Calculated properties

InB3Sb2As2 [Amm2] | PBEsol (remark: without LO-TO splitting) | highest optical phonon frequency at Γ 593 cm⁻¹
Mo [P6/mmm, no. 191] | N12-SX | theoretical band-gap energy 0.00 eV [experiment: Mo (Im-3m): band gap 0 eV (a metal, no gap)]
CuC2NH2Br [P-1, no. 2] | PBEsol+D3 | theoretical band-gap energy 0.94 eV
ZrIn2Al [I4/mmm] | PET-OMat-S (machine-learned potential) | C44 57.08 GPa | Poisson's ratio from the Hill-averaged bulk and shear moduli 0.216 | aggregate compressional wave velocity VP 4.847 km/s | isotropic aggregate VS 2.916 km/s | Debye temperature derived from elastic moduli 347.9 K
Na2InSbBr6 [R3, no. 146] | MACE-MPA-0 (machine-learned potential) | K0 15 GPa
CdHgZn2S4 [Cm, no. 8], P = 4 GPa | MS0 | theoretical band-gap energy 1.48 eV
Cd5Zn3Se4Te4 [R3m, no. 160] | Stillinger-Weber (force field) | V/N 28.5 Å^3/atom
CaBa2Br6 [R-3m, no. 166] | rVV10 | frequency of the lowest Γ-point optical mode (negative values denote imaginary frequencies) 22.18 cm⁻¹
MgGa2GeN4 [I-42m], -1.5% uniaxial strain along [001] | PBEsol | V/N 11.5 Å^3/atom
MgPb3Se3Te [R3m, no. 160], at the lattice parameters of CdPb3Se3Te | MACE-MPA-0 (machine-learned potential) | frequency of the lowest Γ-point optical mode (negative values denote imaginary frequencies) 30.76 cm⁻¹
Pt2CuIn [I4/mmm, no. 139] | PET-OMat-S (machine-learned potential) | Hill shear modulus 55.08 GPa | VRH Young's modulus 148.9 GPa | C11 223.1 GPa | C12 139.8 GPa | C13 139.1 GPa | C33 226.1 GPa
ThCdNAs [R-3m, no. 166], +1.5% [11-20] uniaxial strain, lateral dimensions fixed | HSE06 | theoretical smallest valence-to-conduction band gap at the same k-point 1.216 eV | energy difference ΔE with respect to the unstrained lattice 2.341 meV per atom | uniaxial stress (tension positive) 2.355 GPa
Zn3Ru [P6_3/mmc, no. 194] | SOGGA | V/N 13.1 Å^3/atom [experiment: Zn3Ru (I4/mmm): volume 13.80 Å³/atom (293 K, diffraction)]
Ru2AgGa4 [I4/mmm] | HISS+SOC | theoretical band-gap energy 0.00 eV
K2NaInF6 [I4/m, no. 87] | HSE06 (remark: without LO-TO splitting) | highest optical phonon frequency at Γ 507 cm⁻¹
Pd2AuIn4 [C2/m, no. 12], +3% shear, axes [010] and [001] | HSE06 | density of states within about 0.2 eV of the Fermi energy 0.345 states/eV per atom | energy difference ΔE with respect to the unstrained lattice 2.414 meV per atom | stress in shear 1.091 GPa